Simulation summary

* NbW2Ta (F-43m), with the lattice vectors of TaW2Mo: DFT (PBE) DOS within ~0.2 eV of EF 0.616 states/eV per atom, avg. Fermi velocity vF 7.564 10⁵ m/s
* SnAuY (P6_3mc): DFT (LDA) DOS within ~0.2 eV of EF 0.142 states/eV per atom
* SnCuSc (F-43m): rSCAN DOS within ~0.2 eV of EF 0.140 states/eV per atom
* AlNiRuNb (P4mm): DFT (PBEsol) DOS within ~0.2 eV of EF 0.858 states/eV per atom, avg. Fermi velocity vF 3.443 10⁵ m/s, arithmetic mean of the Voigt and Reuss shear moduli 65.61 GPa, Hill-averaged Young's modulus 177.7 GPa, elastic modulus C11 263.4 GPa, elastic modulus C12 153.7 GPa
* WVCP (R3m): DFT (PBEsol) DOS within ~0.2 eV of EF 0.507 states/eV per atom, avg. Fermi velocity vF 3.520 10⁵ m/s, arithmetic mean of the Voigt and Reuss shear moduli 111.9 GPa, Hill-averaged Young's modulus 290.9 GPa, elastic modulus C11 395.3 GPa, elastic modulus C12 129.7 GPa
* Ga2Li3 (R-3m), +5.4% shear, axes [0001] and [11-20]: RPBE+SOC DOS within ~0.2 eV of EF 0.180 states/eV per atom
* rock-salt NbC (Fm-3m): AM05 DOS within ~0.2 eV of EF 0.363 states/eV per atom, avg. Fermi velocity vF 8.096 10⁵ m/s, ħω_p (directional average) 7.483 eV, bulk resistivity × MFP, directional mean 7.142 10⁻¹⁶ Ω m²
* Zn5Sr (P6/mmm), with the lattice vectors of SrAg5: DFT (r2SCAN) DOS within ~0.2 eV of EF 0.408 states/eV per atom, ħω_p (directional average) 5.694 eV, ħω_p,ab 5.341 eV, c-axis Drude plasma frequency 6.340 eV, bulk resistivity × MFP, directional mean 13.41 10⁻¹⁶ Ω m², ab-plane ρ × λ 14.34 10⁻¹⁶ Ω m²
* B2 AlRu (Pm-3m): DFT (r2SCAN) DOS within ~0.2 eV of EF 0.763 states/eV per atom, avg. Fermi velocity vF 5.758 10⁵ m/s, ħω_p (directional average) 7.999 eV, bulk resistivity × MFP, directional mean 5.612 10⁻¹⁶ Ω m²
* Pd (Fm-3m): DFT (PBEsol) DOS within ~0.2 eV of EF 2.126 states/eV per atom, avg. Fermi velocity vF 3.001 10⁵ m/s, ħω_p (directional average) 7.468 eV, bulk resistivity × MFP, directional mean 4.061 10⁻¹⁶ Ω m²; vs experimental value: plasma energy = 6.5 eV (crystalline, Drude fit)
* NaCl-type ZrB, with the lattice vectors of ZrC: TPSS DOS within ~0.2 eV of EF 0.522 states/eV per atom, avg. Fermi velocity vF 6.896 10⁵ m/s
* CdLi (Fd-3m), with the lattice vectors of LiAl: PW91 DOS within ~0.2 eV of EF 0.299 states/eV per atom, avg. Fermi velocity vF 10.96 10⁵ m/s
* Ir2La (Fd-3m), with the lattice vectors of LaPt2: DFT (PBE) (remark: doubtful) DOS within ~0.2 eV of EF 0.599 states/eV per atom
* HfV3CN3 (P4mm): DFT (PBE) DOS within ~0.2 eV of EF 0.770 states/eV per atom
* purple gold (Al2Au), (110) in-plane biaxial strain of +1.6%: WC DOS within ~0.2 eV of EF 0.307 states/eV per atom, avg. Fermi velocity vF 10.61 10⁵ m/s
* AlB2-type MgB2: DFT (PBEsol) DOS within ~0.2 eV of EF 0.233 states/eV per atom, avg. Fermi velocity vF 8.416 10⁵ m/s, ħω_p (directional average) 7.112 eV, ħω_p,ab 7.242 eV, c-axis Drude plasma frequency 6.844 eV, bulk resistivity × MFP, directional mean 8.989 10⁻¹⁶ Ω m²; vs experimental value: plasma energy = 6.3 eV (in the basal plane, 295 K, ellipsometry and reflectivity), plasma energy = 6.3 eV (roughly, along c, from the spectral weight below 1.7 eV, at room temperature, by ellipsometry and reflectivity, on a single crystal)
* TaHfC2 (P-6m2): DFT (r2SCAN) DOS within ~0.2 eV of EF 0.262 states/eV per atom, avg. Fermi velocity vF 6.574 10⁵ m/s
* C15 W2Hf (Fd-3m), uniaxially strained by -0.5% along [111]: DFT (PBEsol) DOS within ~0.2 eV of EF 0.433 states/eV per atom, ħω_p (directional average) 4.761 eV, ħω_p,ab 4.755 eV, c-axis Drude plasma frequency 4.772 eV, bulk resistivity × MFP, directional mean 14.56 10⁻¹⁶ Ω m², ab-plane ρ × λ 14.62 10⁻¹⁶ Ω m²
* ZrTi2C3 (I4/mmm): optB88-vdW DOS within ~0.2 eV of EF 0.137 states/eV per atom
* fluorite-type In2Au, pressure: 4 GPa: DFT (PBEsol) DOS within ~0.2 eV of EF 0.324 states/eV per atom, avg. Fermi velocity vF 11.78 10⁵ m/s, arithmetic mean of the Voigt and Reuss shear moduli 25.02 GPa, Hill-averaged Young's modulus 68.96 GPa, elastic modulus C11 121.4 GPa, elastic modulus C12 80.60 GPa
* AuAg2Sb (P3m1): SCAN DOS within ~0.2 eV of EF 0.322 states/eV per atom
* collapsed tetragonal Fe2CaAs2 (I4/mmm): vdW-DF DOS within ~0.2 eV of EF 0.636 states/eV per atom
* Al2NbTa (Fm-3m): WC DOS within ~0.2 eV of EF 1.026 states/eV per atom, avg. Fermi velocity vF 4.085 10⁵ m/s
* gamma-CuTi (P4/nmm): DFT (PBE) DOS within ~0.2 eV of EF 0.625 states/eV per atom, avg. Fermi velocity vF 3.759 10⁵ m/s
* HfIr3 (Pm-3m), +1.2% biaxial strain in the (001) plane: DFT (PBEsol) DOS within ~0.2 eV of EF 0.682 states/eV per atom, avg. Fermi velocity vF 5.075 10⁵ m/s, ħω_p (directional average) 6.099 eV, ħω_p,ab 6.013 eV, c-axis Drude plasma frequency 6.266 eV, bulk resistivity × MFP, directional mean 7.911 10⁻¹⁶ Ω m²
* α-Zr, uniaxially strained by +2.4% along [11-20]: DFT (PBE) DOS within ~0.2 eV of EF 1.034 states/eV per atom
* MoTa (Pm-3m), with the lattice vectors of WMo: AM05 DOS within ~0.2 eV of EF 0.525 states/eV per atom, avg. Fermi velocity vF 8.867 10⁵ m/s
* ZnCNi3 (Pm-3m): DFT (PBE) DOS within ~0.2 eV of EF 0.818 states/eV per atom
* IrNb3 (Pm-3n): revPBE DOS within ~0.2 eV of EF 0.660 states/eV per atom
* AgAl (P-3m1): BLYP (remark: doubtful) DOS within ~0.2 eV of EF 0.251 states/eV per atom
* SrCd (Pm-3m), +2.25% shear strain between [001] and [110]: RPBE DOS within ~0.2 eV of EF 0.671 states/eV per atom, avg. Fermi velocity vF 6.003 10⁵ m/s, strain-induced change in total energy 1.035 meV/atom, shear stress τ 0.444 GPa
* CsCl-type LuAu: DFT (LDA) DOS within ~0.2 eV of EF 0.469 states/eV per atom, avg. Fermi velocity vF 7.280 10⁵ m/s